DFT results

Task: estimate the r2SCAN result for Li₃Pd₄Be₁₆Al [P-43m].
Answer: volume 9.6 Å³/atom

Task: estimate the r²SCAN+rVV10 result for K₂NaAgAl₄S₈ [P-1].
Answer: volume 22.2 Å³/atom

Q: What does r²SCAN+rVV10 give for NaYSnTe₃ [Imm2]?
A: The volume is 31.5 Å³/atom.

Task: estimate the HSE06 result for Sm₃AlGeS₇ [P6₃].
Answer: volume 22.1 Å³/atom

Task: estimate the r2SCAN result for Sr₂Ti₃O₈ [Cmm2].
Answer: volume 11.8 Å³/atom

Q: What does r2SCAN give for Bi₃Nb₃TeO₁₄ [R3]?
A: The volume is 14.9 Å³/atom.

Task: estimate the r²SCAN+rVV10 result for GaCl₂F [Immm].
Answer: volume 18.9 Å³/atom

Q: What does r²SCAN+rVV10 give for HfZrS₆ [Pm]?
A: The volume is 20.7 Å³/atom.

Q: What does r²SCAN+rVV10 give for Mg₂PtAuSnSb [R3m]?
A: The volume is 21.3 Å³/atom.

Task: estimate the r2SCAN result for TiAu₄ [I4/m].
Answer: volume 17.0 Å³/atom

Q: What does HSE06+D3 give for trifluorosulfonium tetrafluoroborate ((SF₃)(BF₄)) [P6₃mc]?
A: The volume is 16.4 Å³/atom.
Experiment gives (SF3)(BF4) (Pnma) a volume of 13.77 Å³/atom (diffraction).

Q: What does r2SCAN give for KBiTi₂O₆ [Pma2]?
A: The volume is 12.9 Å³/atom.

Q: What does r2SCAN give for ScZr₅Ni₃ [Fmmm]?
A: The volume is 18.3 Å³/atom.

Task: estimate the r2SCAN result for YWB4 [Cmmm].
Answer: volume 10.6 Å³/atom

Task: estimate the r2SCAN result for CsMgH₃ [P6₃/mmc].
Answer: volume 17.0 Å³/atom

Q: What does r²SCAN+rVV10 give for K₂SnP₂ [Ibam]?
A: The volume is 30.9 Å³/atom.